Li2SnPbBr6 (space group Pm) was studied in GGA-PBEsol, where its V/N equals 31.4 Å^3/atom.
Within r²SCAN, Pr2AlNiO6 (space group R-3) is found to have a V/N of 10.9 Å^3/atom.
ZnCd<sub>2</sub>Se<sub>3</sub> (zinc cadmium selenide) (space group P3m1) (-2% uniaxial strain along [0001]) was studied in r²SCAN, where its V/N equals 26.5 Å^3/atom.
PtPd<sub>6</sub>Cu intermetallic (space group Fm-3m) was studied in r2SCAN+SOC, where its V/N equals 14.6 Å^3/atom.
VGeO<sub>4</sub> (space group I-4) was studied in r²SCAN, where its V/N equals 17.8 Å^3/atom.
In<sub>4</sub>AsP<sub>3</sub> (space group Pm-3m) (-2% uniaxial strain along [110]) was studied in GGA-PBEsol, where its V/N equals 20.8 Å^3/atom.
Within PET-OMat-S+D3(BJ) (machine-learned potential), GaAl3InBAs6 (space group Cm) is found to have a V/N of 22.0 Å^3/atom.
Within TM, TiAgB (titanium silver boride) (space group Cmcm) (+2.4% biaxial strain in the (100) plane) is found to have a V/N of 12.7 Å^3/atom.
HfAu<sub>4</sub> intermetallic (space group I4/m) (+0.5% uniaxial strain along [001]) was studied in r2SCAN+SOC, where its V/N equals 17.7 Å^3/atom.
Within GGA-PBEsol, Sr<sub>2</sub>Sb<sub>2</sub>O<sub>5</sub> (space group C2/m) is found to have a V/N of 17.4 Å^3/atom.
Within GGA-PBEsol, Nb<sub>2</sub>SiP (space group P4mm) is found to have a V/N of 15.3 Å^3/atom.
Mg<sub>4</sub>AuIn intermetallic (space group I422) was studied in GGA-PBEsol, where its V/N equals 21.5 Å^3/atom.
Within vdW-DF3-opt1, LaBi<sub>2</sub>O<sub>4</sub>Br (space group P4/mmm) (-1.6% uniaxial strain along [100]) is found to have a V/N of 18.2 Å^3/atom.
Within r²SCAN, MgCd<sub>3</sub>Te<sub>4</sub> (magnesium cadmium telluride) (space group P-43m) is found to have a V/N of 34.9 Å^3/atom.
Within HSE, Ga<sub>2</sub>N (gallium nitride) (space group P6<sub>3</sub>mc) is found to have a V/N of 12.4 Å^3/atom.
Co2PtNi (space group I4/mmm) (-2% biaxial strain in the (100) plane) was studied in GGA-PBEsol, where its V/N equals 11.5 Å^3/atom.
zinc-blende GaAs (space group F-43m) (-1% biaxial strain in the (110) plane) was studied in GGA-PBEsol, where its V/N equals 22.3 Å^3/atom. In experiments on unstrained GaAs (F-43m), the volume is 22.59 Å³/atom (diffraction).
Within GGA-PBEsol, In<sub>2</sub>SbN (space group P-4m2) is found to have a V/N of 23.6 Å^3/atom.
TiRhAg<sub>2</sub> intermetallic (space group I4/mmm) was studied in HSE, where its V/N equals 15.6 Å^3/atom.
Within TM, MoPd<sub>4</sub> intermetallic (space group R-3m) (+1.5% biaxial strain in the (0001) plane) is found to have a V/N of 15.1 Å^3/atom.
Within optB88-vdW, Sc2S3 (space group C2/c) is found to have a V/N of 20.9 Å^3/atom.
Within HSE, NaCl-type hafnium(IV) carbide (+1% uniaxial strain along [110]) is found to have a V/N of 12.6 Å^3/atom.
Ba2SrCd2 (space group P-3m1) was studied in AM05, where its V/N equals 41.1 Å^3/atom.
La<sub>4</sub>Y<sub>2</sub>O<sub>9</sub> (lanthanum yttrium oxide) (space group P-3m1) was studied in MACE-MPA-0 (machine-learned potential), where its V/N equals 15.6 Å^3/atom.